Computed values

Within r2SCAN meta-GGA, rhombohedral Cr7MnO12 (space group R-3, #148) is found to have a net magnetic moment μ of 1.25 μB per atom. Mn3CuAs2 (space group Pnma) was studied in DFT (PBE), where its highest spin moment of any atom equals 3.010 μ_B. orthorhombic ordered W0.25Mo0.75Te2 (space group Pmm2, #25) (-1% biaxial strain in the (010) plane) was studied in HSE06@PBE, where its calculated band gap Eg equals 1.13 eV. Within PBE+D3(BJ), trigonal TiS2 (space group P-3m1, #164) is found to have a lowest optical phonon frequency at Γ (imaginary shown as negative) of 164.6 cm^-1. Mn2PtNi (space group P4/mmm) was studied in DFT (PBEsol) (remark: not the ground state), where its formation energy from the elements equals -0.09 eV per atom. Within DFT (PBEsol), rhombohedral MgCdSiGeO6 (space group R3, #146) is found to have a formation energy from the elements of -2.08 eV per atom. hexagonal HfCo6Ge6 (space group P6/mmm, #191) was studied in DFT-LDA, where its cell volume per atom equals 12.5 A^3/atom. Within DFT (PBE), tetragonal NiFe (space group I41/amd, #141) is found to have a near-Fermi-level density of states (DOS, window half-width ≈ 0.2 eV) of 0.990 states/eV per atom, an average Fermi velocity of 2.615 10⁵ m/s, a spin polarization near the Fermi level of -64.76 % and a highest spin moment of any atom of 2.566 μ_B. Experimentally, NiFe (alloy, Fm-3m) has an ordered moment of 2.6 μB (for Fe, neutron diffuse scattering). hexagonal Mn2InP3 (space group P-6m2, #187) (at 9 GPa) was studied in DFT (PBEsol), where its calculated band gap Eg equals 0.00 eV. Within DFT (PBEsol), a 2D sheet of ordered In0.5Ga0.5Se (+1.2% biaxial strain in its plane) (remark: doubtful) is found to have an ionization potential (IP) of 5.99 eV. Within DFT (PBEsol), L12 TiCo3 is found to have a bulk modulus of 241 GPa. Within DFT (PBE), orthorhombic ordered Ta0.5Nb0.5P (space group Pmm2, #25) (remark: without LO-TO splitting) is found to have a highest-frequency Γ mode without LO–TO splitting of 386 cm^-1.